| formula | symmetry | theory | remark | highest Γ-point phonon frequency [cm^-1] | expt. |
|---|---|---|---|---|---|
| Be1 Mg1 S4 Zn2 | P-42m, tetragonal | PBEsol | without LO-TO splitting | 498 | - |
| Ca1 Ge1 S2 | Pm, monoclinic | MACE-MPA-0 (machine-learned potential) | without LO-TO splitting | 233 | - |
| Ag1 C2 K1 | P4/mmm, tetragonal | PBEsol | without LO-TO splitting | 1979 | highest zone-centre phonon = 1963 cm⁻¹ (Raman) |
| BeZn3SSe3 | P3m1 | PET-MAD-S 1.6 (machine-learned potential) | without LO-TO splitting | 525 | - |
| Ag1 Te2 Y1 | R3m, rhombohedral | vdW-DF-C09 | without LO-TO splitting | 219 | - |
| Ca1 Cd2 Ga2 N4 | Cm, monoclinic | PBEsol | without LO-TO splitting | 682 | - |
| As1 Ca4 O1 P1 | I4mm, tetragonal | PET-OMat-S+D3(BJ) (machine-learned potential) | without LO-TO splitting | 459 | - |
| Al1 Co2 Si2 | P-3m1, trigonal | r2SCAN | without LO-TO splitting | 440 | - |